| Compound | Space group | lab value | Theory | Result |
|---|---|---|---|---|
| IrMnS3 | R-3 | - | r2SCAN | normalized volume derivative of the magnetic moment, (V/M)(dM/dV) 0.81; K 101 GPa |
| Al2InRh5Y2 | P4/mbm | - | r2SCAN | Vzz at the Al nucleus -1.27 ×10²¹ V/m²; (Vxx − Vyy)/Vzz at the Al site 0.35; unsigned quadrupole coupling constant (QCC) of Al 4.51 MHz; Al NQR frequency ν_NQR (highest line) 1.32 MHz |
| Bi2Co2O7 | Fd-3m | - | r2SCAN+U | reflectance (λ = 450 nm) 21 %; reflectance (λ = 550 nm) 21 %; reflectance (λ = 633 nm) 38 %; reflectance (λ = 650 nm) 40 % |
| Ag2SiS3 | Cc | - | r2SCAN | stiffness matrix element C44 14.2 GPa; stiffness matrix element C55 11.9 GPa; stiffness matrix element C66 9.8 GPa; stiffness matrix element C15 7.6 GPa; stiffness matrix element C25 -6.5 GPa; stiffness matrix element C35 -1.4 GPa |
| BaBr4F4Pb3 | P4mm | - | r2SCAN + spin-orbit coupling | spin splitting ΔEVB 17 meV; spin-splitting parameter α of the valence band 0.15 eV Å; magnitude of the conduction-band spin splitting 0.00 meV; spin-splitting parameter α of the conduction band 0.14 eV Å |
| Co2La5Te2 | Cmcm | - | r2SCAN+rVV10 | ⟨q_Bader⟩(La) 1.05 e; ⟨q_Bader⟩(Co) -1.21 e; ⟨q_Bader⟩(Te) -1.43 e |
| Y2MgSe4 | Fd-3m | - | GW (G₀W₀@r2SCAN) | calculated Eg^dir 2.98 eV; renormalisation factor Z at the valence-band maximum 0.78; quasiparticle weight at the conduction band minimum 0.80; calculated band gap with SOC 2.85 eV; calculated spin-orbit-corrected direct band-gap energy 2.85 eV |
| Ir2K3O9Zr | P63/mmc | - | HSE06 | calculated E_gap 0.2 eV |
| NpO6PbPt | P-31c | - | HSE06 | calculated Eg^dir 2.84 eV |
| NScSnTi2 | P4/mmm | - | r2SCAN | unsigned quadrupole coupling constant (QCC) of Ti 54.7 MHz; Ti NQR frequency ν_NQR (highest line) 11.7 MHz; Vzz at the Sn nucleus 3.31 ×10²¹ V/m²; (Vxx − Vyy)/Vzz at the Sn site 0.23; Vzz at the N nucleus 1.34 ×10²¹ V/m²; (Vxx − Vyy)/Vzz at the N site 0.06 |
| CHfSnZr | P-3m1 | - | r2SCAN | reflectance (λ = 450 nm) 49 %; reflectance (λ = 550 nm) 47 %; reflectance (λ = 633 nm) 47 %; reflectance (λ = 650 nm) 48 % |
| Ir2RhY3 | Cmmm | - | r2SCAN | worst-axis ρ0λ 31.3 ×10⁻¹⁶ Ω m² |
| O4SnSr2 | Pbam | O4SnSr2 (Cmce): optical gap = 4.6 eV (roughly, at an unstated temperature, by optical absorption) | HSE06 | calculated E_gap 4.1 eV |
| ordered Mg0.5Zn0.5O | R-3m | - | r2SCAN | Vzz at the Mg nucleus 0.75 ×10²¹ V/m²; (Vxx − Vyy)/Vzz at the Mg site 0.00; unsigned quadrupole coupling constant (QCC) of Mg 3.63 MHz; Mg NQR frequency ν_NQR (highest line) 1.09 MHz; Vzz at the Zn nucleus -23.1 ×10²¹ V/m²; (Vxx − Vyy)/Vzz at the Zn site 0.00 |
| GeMg5Pt6 | Cmmm | - | r2SCAN | electronic DOS at the Fermi energy 0.22 per eV per atom |
| Ce2RbS6Tl3 | C2/m | - | r2SCAN+rVV10 | electron effective mass along the b axis 8.8 m0; electron m* (∥ c) 27 m0 |
| CrIrO4 | P2/c | - | r2SCAN+U | Cr 3d contribution to N(EF) in states per eV per Cr atom 0.30; Ir 5d contribution to N(EF) in states per eV per Ir atom 0.74; O 2p contribution to N(EF) in states per eV per O atom 0.22 |
| C11H20PPd | P-1 | - | r2SCAN+rVV10 | electron effective mass 4.50 m0 |
| AuFeV | I4mm | - | r2SCAN | magnetization 0.19 T; DOS spin polarization at EF -43 % |
| LiMgPdSb | F-43m | - | r2SCAN | stiffness matrix element C11 85.1 GPa; stiffness matrix element C12 76.6 GPa; stiffness matrix element C44 59.6 GPa |
| KSe4SiY | P21 | - | r2SCAN + spin-orbit coupling | r2SCAN band gap with spin-orbit coupling 2.55 eV |
| Mg8Sc | I4/mmm | - | r2SCAN | real relative permittivity (n² − k²) at 633 nm -23; imaginary relative permittivity (2nk) at 633 nm 20 |
| IrNb2Ti | Ama2 | - | r2SCAN | Vzz at the Ti nucleus 2.29 ×10²¹ V/m²; (Vxx − Vyy)/Vzz at the Ti site 0.05; unsigned quadrupole coupling constant (QCC) of Ti 13.7 MHz; Ti NQR frequency ν_NQR (highest line) 2.93 MHz |
| Mg3N6Ti2V | P-1 | - | r2SCAN | hole mass along an axis tilted 11° from [1−1−1] 0.69 m0; hole mass along an axis tilted 3° from [1−11] 5.2 m0; hole mass along an axis tilted 18° from [110] 23 m0 |